Calculated properties

Task: estimate the r²SCAN+rVV10 result for 2H-MoTe2 (P63/mmc, #194) (at a pressure of 3 GPa).
Answer: mean atomic volume 24 Å3/atom
Experimentally, MoTe2 (P63/mmc) at ambient pressure has a volume of 24.96 Å³/atom (diffraction).

Q: What does MACE-MPA-0 (machine-learned potential) give for Cu2Lu2STe3 (C2, #5)?
A: The G_VRH is 25.18 GPa, the modulus of elasticity (Hill average) is 63.39 GPa, the Poisson's ratio from the Hill-averaged bulk and shear moduli is 0.259, the polycrystalline longitudinal sound velocity is 3.252 km s⁻¹, the transverse elastic wave velocity in the polycrystal is 1.855 km s⁻¹ and the ΘD (elastic) is 209.1 K.

Task: estimate the r²SCAN+SOC result for CaIr2B2 (Fddd, #70) (lattice fixed to that of SrIr2B2).
Answer: theoretical band gap 0.0 eV

Task: estimate the PET-OMat-S (machine-learned potential) result for CoGaGe (F-43m, #216) (remark: without LO-TO splitting).
Answer: highest optical phonon frequency at Γ 213 cm-1

Q: What does r²SCAN+SOC give for Sc3CuZn3Si2 (P-62m, #189)?
A: The electronic density of states near the Fermi level (within about 0.2 eV) is 0.253 states/eV per atom.

Task: estimate the r2SCAN meta-GGA result for BaSnS3 (C2/m) (remark: without LO-TO splitting).
Answer: highest optical phonon frequency at Γ 347 cm-1

Task: estimate the r2SCAN meta-GGA result for pyroxene-type BiGaO3 (+1.2% uniaxial deformation along [001]).
Answer: longest Ga bond length in the first coordination shell 1.869 Å and avg. transverse strain εT -0.300 %

Q: What does evGW0@r²SCAN give for Ag2CdSnSTe3 (Cm, #8) (-2% uniaxial deformation along [010])?
A: The theoretical band gap is 0.5 eV.

Task: estimate the DFT (PBEsol) result for HfZrSi (P63/mmc, #194).
Answer: ρ(300 K) 30 uOhm cm

Q: What does r2SCAN meta-GGA give for Mn2RuAl2Ga (I4mm, #107)?
A: The mean atomic volume is 14 Å3/atom.

Q: What does GW (G₀W₀@HSE06) give for Cs4K3RbTe4 (P-43m, #215)?
A: The theoretical band gap is 3.4 eV.

Task: estimate the DFT-LDA result for ScKTe2 (P-3m1).
Answer: average electron effective mass 0.63 m_0

Task: estimate the SevenNet-l3i5+D3(BJ) (machine-learned potential) result for Ca2OsO6 (P-3).
Answer: mean atomic volume 12 Å3/atom

Q: What does PBEsol+DMFT give for TaNb2N3 (Cm)?
A: The theoretical band gap is 0.0 eV.

Task: estimate the r²SCAN+SOC result for CuAu-ordered AgInS2.
Answer: formation energy per atom -0.6 eV/atom

Task: estimate the HSE06 hybrid DFT result for PtAu3 (P4/mmm, #123) (remark: without LO-TO splitting).
Answer: highest optical phonon frequency at Γ 160 cm-1